Ti3NbC3N in Amm2 / r2SCAN / V/N 10 Å3/atom
RhGaS in Pmn21 / rMS-RPBEl / V/N 16 Å3/atom
ZrTaC in R3m / r2SCAN / V/N 15 Å3/atom
Al1 Ga1 In1 P3 in Cc / r2SCAN / V/N 22 Å3/atom
Br6 Cu2 Sn1 in R-3, at 4 gigapascals / rVV10 / V/N 24 Å3/atom
Br2 Ca1 Cl2 Rb2 in I4/mmm / PET-MAD-S 1.6 (machine-learned potential) / V/N 35 Å3/atom
Ba1 Cd4 In4 Sr3 in Pm / HSE06 / V/N 31 Å3/atom
Br1 I3 Mg2 in Pm, uniaxial strain ε = +3% along [010] / LDA / V/N 31 Å3/atom
Cs2 Na1 Ta1 Te4 in I-42m / PBEsol / V/N 40 Å3/atom
Au1 Pd3 in I4/mmm, (100) in-plane biaxial strain of -2.25% / HSE06 / V/N 16 Å3/atom
Ta3Pb in P4/mmm / GAM / V/N 19 Å3/atom
O16 Ta3 V1 Zn6 in Cm / r2SCAN / V/N 12 Å3/atom
Se8 Sn1 Ta2 W1 in P3m1 / r2SCAN+rVV10 / V/N 23 Å3/atom
Ga1 N4 in P-1 / PBEsol (remark: doubtful: two programs disagree under PBEsol) / V/N 13 Å3/atom
InGaP2 in P-4m2, 4 + 4 superlattice / PET-OMAD-S (machine-learned potential) / V/N 23 Å3/atom
Pb4SnSTe4 in R-3m / r2SCAN / V/N 33 Å3/atom
Al1 As1 O1 Zn1 in Pca21 / HSE06 / V/N 17 Å3/atom
Ba1 Cd1 F2 H2 O2 in Pm / SevenNet-0 (machine-learned potential) / V/N 15 Å3/atom
Ge3 O8 Ti1 in C222 / PBEsol / V/N 11 Å3/atom
TiPd2Zn in P4/mmm / optB86b-vdW / V/N 15 Å3/atom
Se3 Sn2 Te1 Zn2 in Cm / HSE06 (remark: doubtful: it relaxed to a cell whose proportions differ from the given one's by over 8%) / V/N 30 Å3/atom
Hf3TiIr4 in Imm2, -1.5% biaxial strain in the (100) plane / mBEEF / V/N 16 Å3/atom
B2 Co1 La1 Ru1 in I-4m2 / r2SCAN / V/N 15 Å3/atom
Al1 Mo2 Ti1 in Ama2 / PBEsol / V/N 15 Å3/atom
TiSiO4 in C2221 / PBEsol / V/N 21 Å3/atom
Se5 Sn1 Zn4 in Imm2, (001) in-plane biaxial strain of -0.5% / r2SCAN / V/N 25 Å3/atom
In1 Lu1 Mg2 Y2 in P-3m1 / PBEsol / V/N 25 Å3/atom
In1 O1 Sc1 Yb2 in P4/mmm / PBEsol / V/N 20 Å3/atom
Co2 Hf1 Zn1 Zr1 in Imm2 / PBEsol / V/N 15 Å3/atom
Al1 Cu1 O6 Si2 in R32 / PBEsol / V/N 8 Å3/atom
Al1 As2 Ga2 P1 in P3m1, at 2 gigapascals / SevenNet-l3i5 (machine-learned potential) / V/N 22 Å3/atom
LaSO in Cmce / PBEsol / V/N 19 Å3/atom [experiment: volume = 19.43 Å³/atom (diffraction)]